Simulation summary

According to PBEsol, Zn₂Pt₂ZrSr (space group No. 164) has a lowest zone-centre optic mode frequency (negative when imaginary) of 65.91 cm-1, a phonon contribution to the basal-plane electrical resistivity at 300 K of 27.86 μΩ-cm, a phonon resistivity ρ_ph parallel to c at T = 300 K of 112.3 μΩ-cm, a λ of 0.662 and a mean free path l_e of conduction electrons at 300 K of 3.674 nm. According to PET-OMAD-S (machine-learned potential), AlWO₄ (space group No. 65) (biaxially strained by -1% in the (001) plane) has a V/N of 10 Å3/atom. When unstrained AlWO4 (C2/m) is measured, the volume is 9.78 Å³/atom (diffraction). According to LDA, CdAg₂SiSSe₃ (space group No. 8) (biaxially strained by +2% in the (001) plane) has an energy relative to the unstrained structure of 3.087 meV/atom and a mean in-plane stress σ_∥ (positive = tensile) of 1.056 GPa. According to r2SCAN, Sr4CaO5 (space group I4/m) has a static ε_r of 19. According to PBEsol, Au₄Ti (space group No. 87) ((110) in-plane biaxial strain of +2.4%, no out-of-plane cell relaxation) (remark: without LO-TO splitting) has an ω_max(Γ) of 185 cm-1. According to PBEsol, CsCl-type ruthenium aluminide ((110) in-plane biaxial strain of +1.5%, no out-of-plane cell relaxation) (remark: without LO-TO splitting) has an ω_max(Γ) of 313 cm-1. At the SCAN+rVV10 level, carbon diselenide (CSe₂) (space group No. 64) shows a V/N of 28 Å3/atom. At the r2SCAN level, RbCN (space group No. 59) shows a lowest zone-centre optic mode frequency (negative when imaginary) of 36.66 cm-1. According to HISS, La₂C₂N₄IBr (space group No. 6) has a theoretical bandgap of 4.3 eV. At the r2SCAN level, TaScC₂ (space group No. 166) shows a ρ(300 K) of 18 μΩ-cm. At the PBEsol level, AlIn₅N₄As₂ (space group No. 156) shows an electronic DOS in a window of about ±0.4 eV centered on the Fermi energy of 0.191 states/eV per atom. According to PBEsol, CuPdBa₂ (space group No. 160) has an electronic DOS in a window of about ±0.2 eV centered on the Fermi energy of 0.905 states/eV per atom, an average Fermi velocity of 3.172 10⁵ m/s, a G_VRH of 7.43 GPa, a modulus of elasticity (Hill average) of 19.75 GPa, a c11 of 48.28 GPa and a c12 of 22.39 GPa. At the HLE17 level, AlCaSi (space group No. 63) shows an electronic DOS in a window of about ±0.2 eV centered on the Fermi energy of 0.430 states/eV per atom. According to r2SCAN, Sc3GaO6 (space group Cmc21) (at 12 GPa) has a V/N of 10 Å3/atom. At the LDA+U level, barium manganate(V) (Ba₃Mn₂O₈) (space group No. 166) shows a highest spin magnetic moment among all atomic sites of 1.746 Bohr magnetons. At the r2SCAN level, InAg₆ (space group No. 12) (with the lattice vectors of Ag₆Al) shows a lowest zone-centre optic mode frequency (negative when imaginary) of 77.25 cm-1.